| crystal | space group | system | theory | remark | result | expt. |
|---|---|---|---|---|---|---|
| ordered Mg<sub>0.5</sub>Zn<sub>0.5</sub>Se | R3m | - | HSE06@PBE | - | calculated smallest valence-to-conduction band gap at the same k-point 2.466 eV | - |
| Zn2STe | R3m | (11-20) surface, 4.0 Å film | revTPSS | - | electron affinity (EA) 2.9 eV | - |
| LiGe<sub>2</sub>N<sub>3</sub> | Cmc2<sub>1</sub> | - | HSE06+D3(BJ) | - | calculated smallest valence-to-conduction band gap at the same k-point 4.418 eV | band gap = 4.16 eV |
| Bi8TeSe5 | P2/m | - | HSE06 hybrid DFT | - | calculated bandgap 0.3 eV | - |
| CaMg<sub>3</sub>Cl<sub>8</sub> | C2/m | - | PBE+D3(BJ) | - | average volume per atom 24 Å³/atom | - |
| (0001) C40 TaSi<sub>2</sub> surface | - | 6.6 Å thick film | DFT (PBE) | - | density of electronic states g(E) within roughly 0.2 eV on either side of the Fermi level 0.865 states/eV per atom | - |
| anatase TiO<sub>2</sub> | - | - | Buckingham (force field) | - | average volume per atom 11 Å³/atom | volume = 11.36 Å³/atom (diffraction) |
| NiSi | - | (100) film, thickness ≈ 10 Å, Ge substituted for the outermost Si | DFT (PBE) | - | E<sub>vac</sub> − E<sub>F</sub> 4.6 eV | - |
| In<sub>6</sub>Se<sub>5</sub>S | Cm | sheet, 1 ML | DFT-LDA | - | calculated smallest valence-to-conduction band gap at the same k-point 1.640 eV | - |
| CrN | I4/mmm | O<sub>N</sub>, substituted fraction x = 1/16 | vdW-DF | doubtful | density of electronic states g(E) within roughly 0.4 eV on either side of the Fermi level 0.431 states/eV per atom; spin polarization near E<sub>F</sub> 3.02 % | - |
| (10-10) dhcp Al surface | - | 4.9 Å thick film | DFT (PBE) | doubtful | density of electronic states g(E) within roughly 0.2 eV on either side of the Fermi level 0.454 states/eV per atom | - |
| (110) Ti<sub>2</sub>NbN<sub>3</sub> surface | I4/mmm | 6.4 Å thick film | DFT (PBEsol) | - | density of electronic states g(E) within roughly 0.2 eV on either side of the Fermi level 0.468 states/eV per atom | - |
| (010) ZrP<sub>2</sub> surface | Pnma | 7.0 Å thick film | BLYP | doubtful: it includes the strain energy of another functional's geometry | γ<sub>surf</sub> 0.9 J/m2 | - |
| WIrO<sub>4</sub> | Cmmm | - | PET-OMat-S (machine-learned potential) | doubtful: it relaxed to a cell whose proportions differ from the given one's by over 8%; without LO-TO splitting | highest phonon wavenumber at q = 0 (without LO–TO splitting) 758 cm⁻¹ | - |
| (100) RbO surface | Immm | 6.2 Å thick film | DFT (PBEsol) | - | electron affinity (EA) 1.2 eV | - |
| ordered Cd<sub>2</sub>Sn<sub>0.5</sub>Si<sub>0.5</sub>O<sub>4</sub> | F-43m | - | SevenNet-0 (machine-learned potential) | - | bulk modulus B<sub>0</sub> 125 GPa | - |